DFT results

| compound | symmetry | theory | calculated electronic band gap [eV] | measured |
|---|---|---|---|---|
| half-Heusler LiMgP | F-43m | r2SCANh | 2.4 | band gap = 2.3 eV (cubic MgAgAs type (C1b, half-Heusler), powder, 300 K, UV-Vis diffuse reflectance) |